First-principles data

compound, space group, theory, V/N [Å3/atom], experimental value
K2TeO4, No. 139, DFT (r2SCAN), 15, K2TeO4 (Pnma): volume = 18.52 Å³/atom (diffraction)